Computed values

crystal & symmetry & case & method & remark & result & experiment \\
\hline
NbSSe$_5$Sn$_2$ & P3m1 & under 1.5 GPa pressure & rev-vdW-DF2 & - & calculated band gap 0.0 eV & - \\
Li$_3$RbS$_2$ & C2/m & - & HSE06 & - & unit-cell edge length a 15.96 Å; b-axis lattice constant 4.145 Å; c lattice constant 8.239 Å; mass per unit volume 2.286 g/cm^3; mean nearest-neighbour (NN) spacing 2.508 Å; β (conventional cell) 114.7 ° & - \\
HfNbS4 & P-3m1 & +2.4% uniaxial strain along [1-100], other dimensions held & HISS & - & near-Fermi-level density of states (DOS, window half-width ≈ 0.4 eV) 0.286 states/eV per atom & - \\
germanium (Ge) & P4$_3$2$_1$2 & +1% (001) biaxial strain & HSE06 & - & average volume per atom 21 Å³/atom & unstrained Ge (P43212): volume 20.45 Å³/atom (diffraction) \\
AgFe$_8$ & I4/mmm & - & r2SCAN & - & near-Fermi-level density of states (DOS, window half-width ≈ 0.2 eV) 0.565 states/eV per atom; spin polarization near E$_F$ -59.46 %; maximum atom-resolved spin moment 2.924 Bohr magnetons & - \\
Mg$_2$O$_8$Ti$_3$ & C2/m & - & r2SCAN & - & mass per unit volume 3.772 g/cm^3; mean nearest-neighbour (NN) spacing 1.951 Å; b-axis lattice constant 5.924 Å; average distance from the Ti site to its 6 nearest neighbors 1.959 Å & - \\
C$_2$SeSnTi$_4$ & P$\bar{6}$m2 & under 5 GPa pressure & PET-OMAD-S (machine-learned potential) & - & average volume per atom 13 Å³/atom & - \\
AlCr$_4$N$_3$ & P6$_3$/mmc & same cell size and shape as Ti$_4$AlN$_3$ & r²SCAN+rVV10 & - & near-Fermi-level density of states (DOS, window half-width ≈ 0.4 eV) 0.381 states/eV per atom; spin polarization near E$_F$ 20.32 %; maximum atom-resolved spin moment 2.923 Bohr magnetons & - \\
F$_6$TlU & R$\bar{3}$ & - & HISS & doubtful: the k-points may have missed a band edge, or a crossing of bands & calculated band gap 6.1 eV & - \\
ClI$_5$V$_2$ & Amm2 & - & optPBE-vdW & - & calculated band gap 0.0 eV & - \\
delta-tripotassium hexafluoroaluminate & - & starting from the Immm structure & PET-MAD-S 1.6+D3(BJ) (machine-learned potential) & - & average volume per atom 15 Å³/atom & - \\
NbTi$_5$ & P6/mmm & - & MS0 & - & formation enthalpy 0.1 eV atom⁻¹ & - \\
CrRu$_3$ & Pm$\bar{3}$m & uniaxially strained by +0.8% along [001] & LDA & - & near-Fermi-level density of states (DOS, window half-width ≈ 0.2 eV) 1.081 states/eV per atom; mean Fermi speed 4.363 10⁵ m/s & - \\
Al$_2$As$_3$In$_2$P & Cmmm & - & rMS-RPBEl & doubtful & extinction coefficient κ (λ = 589 nm) 2.015 & - \\
hexagonal WC & P-6m2 & - & PET-MAD-S 1.6 (machine-learned potential) & - & stiffness matrix element C44 253.1 GPa; Poisson's ratio (Hill) 0.218; polycrystalline longitudinal sound velocity 6.518 km s⁻¹; transverse sound velocity v$_t$ of the polycrystalline aggregate 3.916 km s⁻¹; Debye temperature Θ$_D$ from the average sound velocity 588.3 K & C44 328 GPa (single crystal, ultrasonic pulse-echo), Poisson's ratio 0.21 (ceramic, typical value), longitudinal speed of sound 7.18 km/s (ceramic, 98.5% dense, sound velocity measurement), transverse speed of sound 4.4 km/s (ceramic, 98.5% dense, sound velocity measurement), Debye temperature 453 K \\
P$_2$Ti$_2$W & P4/mbm & same cell size and shape as Ti$_2$WB$_2$ & PET-MAD-S 1.6 (machine-learned potential) & - & incompressibility 425 GPa & - \\
La$_4$Pd$_3$Rh & P$\bar{1}$ & (001) plane strained biaxially by +2%, remaining dimensions unchanged & PBEsol & - & near-Fermi-level density of states (DOS, window half-width ≈ 0.4 eV) 0.706 states/eV per atom; ΔE vs. the undeformed cell 9.773 meV atom⁻¹; mean biaxial stress (tension positive) 3.078 GPa & - \\
Pb$_3$SeTe$_2$ & I4/mmm & under 3 GPa pressure & MACE-MPA-0 (machine-learned potential) & - & average volume per atom 32 Å³/atom & - \\
cubic perovskite cesium lead trichloride & - & -1% (001) biaxial strain & PBEsol & - & ΔE vs. the undeformed cell 1.689 meV atom⁻¹; mean biaxial stress (tension positive) -0.692 GPa & - \\
Sn6CuTeSe & P-6 & - & HISS+SOC & - & calculated band gap 0.0 eV & - \\
magnesium germanium nitride (MgGeN$_2$) & R$\bar{3}$m & uniaxial [1$\bar{1}$00] strain of +1%, laterally clamped & WC & - & calculated band gap 2.4 eV & MgGeN2 (Pna21): band gap 4.28 eV (film, optical transmittance) \\
ZrPdPb & F-43m & on the lattice of TiPdPb & HSE06 & - & incompressibility 177 GPa & - \\
CsFI & I4/mmm & - & PET-MAD-S 1.6 (machine-learned potential) & - & incompressibility 18 GPa & - \\
In$_5$PSb$_4$ & R3m & - & LDA & - & near-Fermi-level density of states (DOS, window half-width ≈ 0.2 eV) 0.045 states/eV per atom & - \\